Calculated properties

| formula | symmetry | case | method | remark | highest Γ-point phonon frequency [cm-1] | measured |
|---|---|---|---|---|---|---|
| ordered In0.5Ga0.5S | P-6m2 | lattice fixed to that of InGaSe2 | PBE+D3(BJ) | without LO-TO splitting | 300 | - |
| ZrTi2Zn2Sn2 | Fmmm | - | PET-MAD-S 1.6 (machine-learned potential) | without LO-TO splitting | 297 | - |
| ScTlSe2 | R-3m | -2.4% uniaxial deformation along [0001] | PET-OMat-S (machine-learned potential) | without LO-TO splitting | 251 | - |
| ordered Ga0.5Al0.5P | P3m1 | pressurized to 4 GPa | PET-OMAD-S (machine-learned potential) | without LO-TO splitting | 462 | - |
| ZrGa3 | Pm-3m | - | PET-OMAD-S (machine-learned potential) | without LO-TO splitting | 218 | - |
| Sr2BiTaO6 | P21/c | - | MACE-MPA-0+D3(BJ) (machine-learned potential) | without LO-TO splitting | 726 | - |
| LiBiO3 | P21/c | on the lattice of LiNbO3 | PBEsol | without LO-TO splitting | 747 | - |
| Mg3SeTe2 | P3m1 | - | PET-OMAD-S (machine-learned potential) | without LO-TO splitting | 294 | - |
| CuPt-ordered Ga2PAs | R3m | +1.5% uniaxial strain along [11-20] | PBE | without LO-TO splitting | 337 | - |
| ordered Ge0.25Si0.75 | Pmn21 | (001)-plane biaxial strain: +1.5% | GFN1-xTB (tight binding) | without LO-TO splitting | 428 | Ge0.25Si0.75 (diamond-type random alloy, Fd-3m): highest zone-centre phonon 502 cm⁻¹ (film, 300 K, Raman scattering) |
| YGa2N3 | P-3m1 | - | r²SCAN+rVV10 | without LO-TO splitting | 641 | - |
| In3BP4 | P-43m | - | GFN1-xTB (tight binding) | without LO-TO splitting | 468 | - |
| wurtzite InP | P63mc | -1.6% uniaxial strain along [1-100] | PBEsol | without LO-TO splitting | 328 | unstrained InP (zincblende, F-43m): highest zone-centre phonon 308.2 cm⁻¹ (4.2 K, quoted from earlier work) |
| alpha-stannous oxide | P4/nmm | +2.4% uniaxial deformation along [001] | PBE+D3(BJ) | without LO-TO splitting | 452 | - |
| rutile-type vanadium(II) fluoride | - | (001)-plane biaxial strain: +1% | LDA | doubtful; without LO-TO splitting | 477 | - |
| ordered InP0.5Sb0.5 | P3m1 | - | PBEsol | without LO-TO splitting | 295 | - |
| BeSO4 | F-43m | - | MACE-MPA-0 (machine-learned potential) | without LO-TO splitting | 1146 | - |
| LaHg2 | P6/mmm | - | PBEsol | without LO-TO splitting | 121 | - |
| CsCl-type MgAu | - | (111)-plane biaxial strain: -1.5% | PBE | without LO-TO splitting | 207 | - |
| Cs2LiSbI6 | Fm-3m | (001)-plane biaxial strain: -0.75% | SevenNet-0 (machine-learned potential) | without LO-TO splitting | 163 | - |
| alpha-cristobalite silicon dioxide | P41212 | - | PBEsol | without LO-TO splitting | 1184 | highest zone-centre phonon 1196 cm⁻¹ (powder, infrared spectroscopy) |
| SnSi5 | P3m1 | (0001)-plane biaxial strain: +0.5% | GFN1-xTB (tight binding) | without LO-TO splitting | 465 | - |
| YAgOS | I-4m2 | pressurized to 4 GPa | PBE | without LO-TO splitting | 401 | - |
| Na2YTe2F | Cmmm | - | WC | without LO-TO splitting | 327 | - |